Calculations on L12 PtCo$_3$ with MACE-MPA-0 (machine-learned potential) yield a volume of 12.3 Å³ per atom.

In the lab, MgTe (P63mc) shows a volume of 32.42 Å³/atom (diffraction). Calculations on B8 magnesium telluride with MS2 yield a volume of 25.9 Å³ per atom.

With PET-MAD-S 1.6 (machine-learned potential), we obtain for the calcium tin sulfide CaSn$_2$S$_3$ (P$\bar{3}$m1) a volume of 24.5 Å³ per atom.

Calculations on the strontium copper aluminum nitride SrCuAlN (P4/nmm) with PBEsol yield a volume of 16.9 Å³ per atom.

With OFR2, we obtain for intermetallic Fe$_2$CoAl$_2$Ga$_2$ (Fmmm) (superlattice with a 1 + 1 repeat) (remark: doubtful: the average over energy may be far from the value at the Fermi level itself, and can even change the other way) a density of states within about 0.4 eV of the Fermi level of 0.635 states/eV per atom.

Experimentally, Pd4Si (amorphous) has a bulk modulus of 178.5 GPa. Calculations on the palladium silicide Pd$_4$Si (Cmmm) with PET-OMat-S (machine-learned potential) yield a bulk modulus of 152 GPa.

Calculations on Sr$_2$Li$_2$BiSbTe$_6$ (Pm) (superlattice with a 1 + 1 repeat) with PET-OMAD-S (machine-learned potential) yield a volume of 31.5 Å³ per atom.

With optB86b-vdW, we obtain for Cr6SnGe (P-6m2) (1 + 1 superlattice) a volume of 13.1 Å³ per atom.